Computed values

Q: What does rVV10 give for C12H10Cl2CdN2O4 (space group P-1, no. 2)?
A: The bulk modulus is 20 GPa.

Task: estimate the r2SCAN result for beryllium tin lead arsenide (Be2SnPbAs4) (space group I-4, no. 82) (at p = 1 GPa).
Answer: calculated band gap 0.18 eV

Q: What does LDA give for tin lead silicide (Sn2Pb7Si) (space group Cm, no. 8)?
A: The volume is 36.5 Å³ per atom.

Q: What does MACE-MPA-0 (machine-learned potential) give for Al2CoIr2FeTa2 (space group P-4m2, no. 115) (remark: doubtful: it relaxed to a cell whose proportions differ from the given one's by over 8%)?
A: The bulk modulus is 220 GPa.

Q: What does HSE06 give for Ba3FeTa2O9 (space group P-3m1) (+3% biaxial strain in the (0001) plane)?
A: The largest spin moment on one atom is 3.707 μB.

Task: estimate the optB88-vdW result for K2CN2 (space group C2/m, no. 12).
Answer: volume 17.9 Å³ per atom

Task: estimate the PET-MAD-S 1.6 (machine-learned potential) result for HfSnSe2Te2 (space group C2/m) (remark: doubtful: it includes the strain energy of another functional's geometry).
Answer: formation energy -0.74 eV per atom

Task: estimate the HSE06 result for InCuSi2O6 (space group R3, no. 146) (under biaxial strain of -0.5% in the (0001) plane).
Answer: calculated band gap 2.24 eV

Task: estimate the AM05 result for ZnCd2SSe2 (space group Cmc21, no. 36).
Answer: mean electron effective mass 0.10 electron masses

Q: What does HISS give for the Ba-Ag-Al compound BaAgAl2 (space group R-3m, no. 166) (lattice parameters set to BaAgZn2 values)?
A: The density of states within about 0.2 eV of the Fermi level is 0.728 states/eV per atom and the mean Fermi velocity is 4.120 10⁵ m/s.

Task: estimate the vdW-DF2 result for magnesium lanthanum silicide (Mg2LaSi2) (space group P4/mmm, no. 123).
Answer: formation energy -0.38 eV per atom

Q: What does PBEsol give for Ru2YAsP (space group I4mm, no. 107)?
A: The density is 8.149 g/cm³, the mean distance to the nearest neighbour is 2.492 Å, the lattice constant a is 4.065 Å, the lattice constant c is 9.790 Å and the mean distance from the Y site to its 22 nearest neighbours is 3.367 Å.

Task: estimate the AK13 result for scandium tungsten oxide (Sc6WO12) (space group R-3, no. 148) (remark: doubtful).
Answer: mean electron effective mass 6.01 electron masses

Task: estimate the AK13 result for Cu2MnSiSe4 (space group I-42m).
Answer: calculated band gap 1.21 eV

Task: estimate the PET-OMAD-S (machine-learned potential) result for Au3AsS4 (space group I-42m, no. 121) (remark: without LO-TO splitting).
Answer: highest zone-center phonon frequency 269 cm⁻¹

Q: What does PET-OMat-S (machine-learned potential) give for Ti5Cu3Ru2 (space group P3m1)?
A: The formation energy is 0.06 eV per atom.

Q: What does PBEsol+DMFT give for calcium magnesium rhodium oxide (Ca2MgRhO6) (space group R-3, no. 148) (under biaxial strain of -1.2% in the (0001) plane) (remark: not the ground state)?
A: The calculated band gap is 0.00 eV.

Q: What does PET-OMat-S (machine-learned potential) give for the Fe-Sn compound Fe3Sn4 (space group C2/m, no. 12)?
A: The shear modulus (Hill average) is 49.08 GPa, the Young's modulus (Hill average) is 122.9 GPa, the Poisson's ratio (Hill average) is 0.253, the longitudinal speed of sound in a polycrystal is 4.274 km/s, the transverse speed of sound in a polycrystal is 2.459 km/s and the elastic Debye temperature is 305.9 K.

Q: What does vdW-DF give for barium strontium oxide (BaSr3O8) (space group Fmmm, no. 69) (uniaxial ε_[001] = -3%, ε⊥ = 0)?
A: The energy relative to the unstrained cell is 10.32 meV/atom and the uniaxial stress, positive in tension is -6.527 GPa.

Task: estimate the PBEsol result for MoSi3C4 (space group Fmm2, no. 42) (Aem2-ordered).
Answer: density of states within about 0.4 eV of the Fermi level 0.393 states/eV per atom, spin polarisation near the Fermi level 16.09 %, largest spin moment on one atom 1.058 μB and energy relative to the Pmm2 order 77.33 meV/atom

Task: estimate the MACE-MPA-0 (machine-learned potential) result for barium strontium oxide (BaSr3O3) (space group Imm2, no. 44) (under biaxial strain of +0.5% in the (001) plane).
Answer: volume 29.1 Å³ per atom

Q: What does HSE06 give for Al4GaAs4Sb (space group Imm2, no. 44)?
A: The formation energy is -0.53 eV per atom.

Q: What does PBEsol give for the Ti-Pt-Ni compound Ti2Pt3Ni3 (space group Pmmm, no. 47) (ε_[010] = +1%, uniaxial)?
A: The calculated band gap is 0.00 eV.

Q: What does PBEsol give for zincblende MgTe?
A: The calculated smallest direct gap is 2.366 eV.
When MgTe (F-43m) is measured, the band gap is 3.6 eV.

Q: What does PBEsol+DMFT give for CrSbF6 (space group R-3, no. 148)?
A: The largest lasting moment of a d shell in the paramagnet is 2.953 μB and the largest instantaneous moment of a d shell is 3.037 μB.

Q: What does AM05 give for lead zinc oxide (PbZn2O3) (space group Immm, no. 71) (at p = 5 GPa)?
A: The calculated band gap is 1.66 eV.

Q: What does r2SCAN give for Zn7CdS6Se2 (space group P3m1, no. 156)?
A: The formation energy is -0.91 eV per atom.

Task: estimate the HSE06 result for CdLi2STe (space group P3m1, no. 156).
Answer: calculated smallest direct gap 2.408 eV and hole mass (harmonic mean over directions) 0.371 m_e

Task: estimate the PBEsol result for Al8PAs5Sb2 (space group R3m) (+1% biaxial strain in the (11-20) plane).
Answer: energy relative to the unstrained cell 2.016 meV/atom and mean in-plane stress, positive in tension 1.369 GPa

Q: What does RS-DDH+SOC give for K3Na2AuO2Te (space group P-4m2) (+2% biaxial strain in the (001) plane)?
A: The calculated smallest direct gap is 3.770 eV.

Q: What does MACE-MPA-0 (machine-learned potential) give for CoPtRh3Al3 (space group P4mm)?
A: The lowest optical phonon at the zone centre (negative if imaginary) is 74.98 cm⁻¹.

Task: estimate the PBEsol result for AlInPAs (space group P3m1, no. 156).
Answer: calculated band gap 0.78 eV